First-principles data

We ran DD-RSH-CAM on AlNaO₂ (P6₃/mmc) (same cell size and shape as AgAlO₂) and found that its calculated band gap is 4.77 eV.

When Ge₂HfMo₂Ta (P4mm) is calculated with LAK, the calculated band gap is 0.00 eV.

We ran HSE06 on Al₇As₄Sb₃ (R3) and found that its calculated band gap is 1.87 eV. Measurements on Al7As4Sb3 (alloy, F-43m) find a band gap of 1.64 eV (film, photocurrent spectrum).

When PtS₂SnTe₂ (Imm2) (ε_[010] = +2%, uniaxial) is calculated with WC, the calculated band gap is 0.00 eV.

We ran HSE06 on CNNbZr (Pmma) and found that its calculated band gap is 0.00 eV.

We ran LDA on CuF₄Ge (C2/c) (at 3 GPa) and found that its calculated band gap is 0.48 eV.

When BiCd₂Cs₄Mg₂Sb₃ (Fmm2) (at 1.5 GPa) is calculated with PBE0, the calculated band gap is 1.32 eV.

We ran mTASK on Bi₂O₆U (P-3m1) (+1% equibiaxial strain in (0001)) and found that its calculated band gap is 1.86 eV.

When Fe₂Ir₄Pt₃ (C2/m) (same cell size and shape as Fe₂Ir₄Ni₃) is calculated with HSE06, the calculated band gap is 0.00 eV.

We ran PBEsol on PPbZr₂ (P6₃/mmc) (-0.5% equibiaxial strain in (10-10)) and found that its calculated band gap is 0.00 eV.

When LaMnSi₂ (Cmcm) is calculated with HSE06, the calculated band gap is 0.00 eV.

We ran r2SCAN on Al₄Ca₂LiZn₃ (P-4m2) and found that its calculated band gap is 0.00 eV.